DFT results

- yttrium orthotantalate (YTaO4) (space group P2_1, No. 4), +0.8% (001) biaxial strain: PET-OMat-S+D3(BJ) (machine-learned potential) volume 12.0 Å³ per atom; vs experimental value: unstrained YTaO4 (P2/c): volume 12.25 Å³/atom (diffraction)
- BaSeS (space group Cc, No. 9): MACE-MPA-0 (machine-learned potential) volume 32.7 Å³ per atom
- NiTaSi4 (space group R-3m, No. 166): MACE-MPA-0 (machine-learned potential) volume 14.6 Å³ per atom
- MoTiN (space group Fdd2, No. 43): PET-OMAD-S (machine-learned potential) volume 11.9 Å³ per atom
- FeMgCaH6 (space group F-43m, No. 216), +1.5% (110) biaxial strain: r2SCAN meta-GGA volume 8.5 Å³ per atom
- Zr3N4 (space group Fd-3m): DFT (PBE) volume 13.7 Å³ per atom; vs experimental value: Zr3N4 (I-43d): volume 10.94 Å³/atom (diffraction)
- ordered Sc1.5Al1.5YN4 (space group Cm, No. 8): PET-OMat-S+D3(BJ) (machine-learned potential) volume 11.2 Å³ per atom
- Cs2Ag4Cl4IBr (space group Pm): CHGNet 0.3.0 (machine-learned potential) volume 33.7 Å³ per atom
- NbMoN2 (space group P3m1): DFT (PBE) volume 12.8 Å³ per atom
- TiSiC2 (space group P63mc): PET-MAD-S 1.6+D3(BJ) (machine-learned potential) volume 11.6 Å³ per atom
- FeNbSe4 (space group P2/m), at 3 GPa: rev-vdW-DF2 volume 19.0 Å³ per atom
- ordered Al0.25In0.75 (space group Pm-3m, No. 221): DFT (PBE) volume 24.9 Å³ per atom